Calculated properties

1. TaNb₂W₂Ru (No. 65): PET-OMAD-S (machine-learned potential) bulk modulus 228 GPa
2. MnSi₂ (manganese disilicide) (No. 181): optPBE-vdW bulk modulus 178 GPa
3. NaRb₂N (No. 5): WC bulk modulus 16 GPa
4. ordered Al₀.₂₅In₀.₅Ga₀.₂₅Te₀.₅Se₀.₂₅S₀.₂₅ (No. 8): rVV10 bulk modulus 25 GPa
5. CsAcSSe (R3m): PBEsol bulk modulus 32 GPa
6. Y₂Zn₂Te (No. 187): PET-OMat-S (machine-learned potential) bulk modulus 60 GPa
7. zinc-blende MgSe (F-43m), at 1.5 GPa: r2SCAN bulk modulus 56 GPa [lab value: MgSe (Fm-3m): bulk modulus = 62.8 GPa (powder, energy-dispersive X-ray diffraction under pressure)]
8. Ti₂GeSSe₅ (No. 156): rVV10 bulk modulus 40 GPa
9. Ru₅Al₃ (No. 187): PBEsol bulk modulus 197 GPa
10. Cs2CaMgP2 (P-4m2): PET-MAD-S 1.6 (machine-learned potential) bulk modulus 24 GPa
11. Zr₂WIn (No. 123): HISS bulk modulus 138 GPa
12. RbClF₆ (No. 166): optB88-vdW bulk modulus 37 GPa
13. Ag₂CuAl (No. 47): MACE-MPA-0 (machine-learned potential) bulk modulus 94 GPa
14. AuAgBi₄ (No. 123): r2SCAN bulk modulus 66 GPa
15. Ti₂MoC₂Si (No. 187): PBEsol bulk modulus 221 GPa
16. Sr2ScO4 (I4/mmm): HSE12s bulk modulus 115 GPa
17. Nb₃Mo (No. 225): SOGGA bulk modulus 210 GPa [lab value: Nb0.75Mo0.25 (alloy, Im-3m): bulk modulus = 188.8 GPa (298 K, ultrasonic pulse superposition)]
18. VHgBr₄ (No. 12): HSE06+D3(BJ) (remark: not the ground state) bulk modulus 26 GPa
19. ordered Ga₀.₈Al₀.₂P₀.₈As₀.₂ (No. 44): PBEsol bulk modulus 82 GPa
20. HfIn2Tl (I-4m2): PET-OMat-S (machine-learned potential) bulk modulus 69 GPa
21. Ta2TiMo9 (Immm): PBEsol bulk modulus 255 GPa
22. ordered Cd₀.₅Zn₀.₅S₀.₇₅Se₀.₂₅ (No. 35): LDA bulk modulus 71 GPa
23. BaEu₄Y (No. 123): SevenNet-l3i5 (machine-learned potential) bulk modulus 15 GPa
24. MoNi₃ (No. 223): r2SCAN bulk modulus 248 GPa